DFT results

compound	space group	case	theory	remark	result	experiment
MgGeO2	#129	-	rVV10	without LO-TO splitting	highest zone-center phonon 704 cm⁻¹	-
YAl2BO6	#155	in the LaAl2BO6 lattice	GGA-PBEsol	-	mean distance to the nearest neighbour 1.701 Å; mean distance from the Y site to its 3 nearest neighbours 2.075 Å	-
Mg2SnGeO6	R3	-	LAK	-	calculated band gap 3.91 eV	-
ordered Sn0.5Si4.5C	#143	(0001) biaxial strain, ε = -1%	GGA-PBE	-	hole mass (harmonic mean over directions) 0.427 m_e; energy relative to the unstrained cell 3.051 meV/atom; mean in-plane stress, positive in tension -2.768 GPa	-
Hf2TiN3	C2/m	-3% uniaxial strain along [001]	PET-OMAD-S (machine-learned potential)	-	energy relative to the unstrained cell 10.73 meV/atom; uniaxial stress, positive in tension -10.70 GPa	-
BSb	P63/mmc	at 3 GPa	HSE	-	calculated band gap 0.00 eV	-
YMn2Ge2C	#123	nonmagnetic calculation	GGA-PBE	-	density of states within about 0.4 eV of the Fermi level 0.773 states/eV per atom; energy relative to the ferromagnetic start 26.43 meV per Mn atom	-
NiCu5	#123	-	MEAM (force field)	-	volume 11.6 Å³ per atom	-
Cu2Te	Fm-3m	at 6 GPa	PET-OMat-S (machine-learned potential)	-	volume 18.1 Å³ per atom	-
cubic antiperovskite La3AlN	-	-	GGA-PBEsol	-	volume 25.4 Å³ per atom	-
ordered W0.25Mo0.75S1.25Se0.75	#6	+2% uniaxial strain parallel to [010]	PBE+D3(BJ)	-	longest distance from S to its first shell of neighbours 2.423 Å; mean transverse strain -0.359 %	-
WPtS4	#187	(0001) biaxial strain, ε = +1%	GFN1-xTB (tight binding)	-	density of states within about 0.2 eV of the Fermi level 0.627 states/eV per atom; energy relative to the unstrained cell 0.710 meV/atom; mean in-plane stress, positive in tension 0.922 GPa	-
ordered Cd0.5Zn0.5S	#46	(100) biaxial strain, ε = -4.5%	GGA-PBE	-	electron effective mass 0.15 electron masses	-
Zr2TaNbSi4	P2/m	+1% biaxial strain in the (100) plane	GGA-PBEsol	-	volume 17.8 Å³ per atom	-
ordered Hf0.5Zr0.5Se2	#115	-	GGA-PBEsol	-	density 7.021 g/cm³; mean distance to the nearest neighbour 2.661 Å; lattice constant a 4.572 Å; lattice constant c 6.625 Å; mean distance from the Se site to its 2 nearest neighbours 2.661 Å	-
CrBC	#166	-	LDA	-	calculated band gap 0.00 eV	-
AlB3N3P	#25	at a pressure of 1.5 GPa	PBE+D3(BJ)	-	electron effective mass 0.43 electron masses	-
Si2GeC	#8	at a pressure of 8 GPa	PBE+D3	-	density of states within about 0.2 eV of the Fermi level 0.147 states/eV per atom	-
CuAlOSe	#160	-	SevenNet-0 (machine-learned potential)	doubtful: it relaxed to a cell whose proportions differ from the given one's by over 8%	elastic constant C44 1.53 GPa; Poisson's ratio (Hill average) 0.448	-
ordered AlSe0.5S0.5	-	atomically thin sheet, strained +1.5% along both in-plane axes	GGA-PBEsol	-	energy relative to the unstrained cell 3.914 meV/atom; mean in-plane stress, positive in tension 1.424 N/m	-
Ti3Ir3Ge2Si	#143	-	GGA-PBE	-	volume 15.3 Å³ per atom	-
Al4PAs2Sb	Aem2	-	GGA-PBEsol	doubtful	electron effective mass 0.28 electron masses	-
Pb2ZrNbO6	#225	-	GGA-PBEsol	-	formation energy -2.28 eV per atom	-
Fe3Ni3AlSb	Amm2	-	AM05	-	magnetic moment 0.80 μB per atom	-
InAl2N3	#8	(010) biaxial strain, ε = -2.4%	GGA-PBE	-	lattice constant a 11.77 Å; lattice constant b 3.314 Å; lattice constant c 7.559 Å; density 4.905 g/cm³; mean distance to the nearest neighbour 1.924 Å; shortest distance from N to its first shell of neighbours 1.840 Å	-
Pb2Hg3S5	#119	-	LDA	doubtful	hole mass (harmonic mean over directions) 0.417 m_e	-
Li2O	Pn-3m	-	GGA-PBEsol	without LO-TO splitting	highest zone-center phonon 754 cm⁻¹	Li2O (antifluorite, Fm-3m): highest zone-centre phonon = 520 cm⁻¹ (powder, Raman spectroscopy)
Sr2PdO3	#71	(100) in-plane biaxial strain of +1.5%, no out-of-plane cell relaxation	r²SCAN	-	calculated band gap 0.47 eV	-
ordered Zr0.5Ti0.5Si	#59	-	GGA-PBEsol	-	volume 16.2 Å³ per atom	-
TiNiGe	F-43m	on the lattice of TiNiSn	GGA-PBEsol	-	bulk modulus 77 GPa	-
La4Y2O9	#12	(100) biaxial strain, ε = -1.5%	r²SCAN	-	longest distance from La to its first shell of neighbours 2.940 Å; strain normal to the (100) plane 1.764 %	-
Hf2WSiO8	#160	-	r²SCAN	-	volume 25.4 Å³ per atom	-